Q: What does DFT-PBEsol give for AlIn2P2As in Imm2?
A: The lowest optical-branch frequency at the BZ center (negative for an imaginary mode) is 67.27 1/cm.

Q: What does PET-OMat-S (machine-learned potential) give for C15 HfW2 in Fd-3m?
A: The volume per atom is 18.4 Å^3/atom.
Experimentally, HfW2 (Fd-3m) has a volume of 18.16 Å³/atom (diffraction).

Q: What does DFT-PBEsol give for PtFe2Ru in P4/mmm (ε_[110] = +0.8%, uniaxial)?
A: The computed band-gap energy is 0.00 eV.

Task: estimate the DFT-PBE result for SiO2 in I4/mmm (at 9 GPa) (remark: doubtful).
Answer: harmonic average of the effective mass of holes over crystal directions 1.779 m₀

Task: estimate the DFT-PBE result for a nanosheet of TaSe2 (with the lattice vectors of TaS2).
Answer: DOS near EF (about ±0.2 eV) 0.888 states/eV per atom

Task: estimate the GFN1-xTB (tight binding) result for ReMo2TiS8 in Pmm2.
Answer: DOS near EF (about ±0.4 eV) 0.581 states/eV per atom

Task: estimate the DFT-PBE result for AlAgKF5 in Pmmm (+1.12% shear, axes [001] and [100]).
Answer: electron effective mass 0.65 m₀

Q: What does PBEsol+U give for TiO2 in P3221 (ε_[1-100] = +0.8%, uniaxial)?
A: The electron effective mass is 1.39 m₀.
Experiment gives unstrained TiO2 (anatase, I41/amd) an electron mass of 1 m_e (approximate).